First-principles data

## MgCN$_2$ (space group R$\bar{3}$m, no. 166), -1% uniaxial strain along [11-20]
MS1 results
total energy per atom referenced to zero strain: 0.596 meV per atom
axial stress under uniaxial loading (tensile positive): -1.332 GPa

## Ca$_2$Ga$_2$O$_5$ (space group Fmmm, no. 69)
r²SCAN results
highest Gamma-point phonon wavenumber of the calculated cell: 743.2 1/cm

## Sc$_2$O$_2$S (space group P$\bar{3}$m1, no. 164)
N12 results
bulk elastic modulus: 151 GPa

## Cd$_2$Hg$_4$STe$_5$ (space group P3m1, no. 156)
PET-MAD-S 1.6 (machine-learned potential) results
remark: without LO-TO splitting
ω$_{max}$(Γ): 255 1/cm

## Hf$_2$Ti$_3$MoN$_6$ (space group P$\bar{3}$m1, no. 164)
HSE06 results
mean density of states in a window of roughly ±0.4 eV centred on E$_F$: 0.374 states/eV per atom

## Cd$_2$Zn$_3$Se$_2$Te$_3$ (space group R3m, no. 160)
PET-MAD-S 1.6 (machine-learned potential) results
ΔH$_f$: -0.65 eV per atom

## hexagonal WSi2 (space group P6222)
optB88-vdW results
cell volume per atom: 13.8 Å³/atom
measured: WSi2 (I4/mmm): volume 13.48 Å³/atom (diffraction)

## BaPt$_3$ (space group R$\bar{3}$m, no. 166)
PBEsol results
remark: doubtful
mean density of states in a window of roughly ±0.2 eV centred on E$_F$: 0.544 states/eV per atom
mean magnitude of the group velocity on the Fermi surface: 5.564 10⁵ m/s

## Cd$_3$MgS$_3$Te (space group R3m, no. 160)
LC-ωPBE results
remark: without LO-TO splitting
ω$_{max}$(Γ): 325 1/cm

## NaLiIn$_2$Te$_4$ (space group I$\bar{4}$, no. 82)
LDA results
calculated E$_{gap}$: 1.38 eV

## LiZrRuSb (space group F$\bar{4}$3m, no. 216)
PET-OMAD-S (machine-learned potential) results
cell volume per atom: 16.2 Å³/atom

## AgCu$_7$ (space group P4/mmm, no. 123)
SevenNet-l3i5 (machine-learned potential) results
ΔH$_f$: 0.04 eV per atom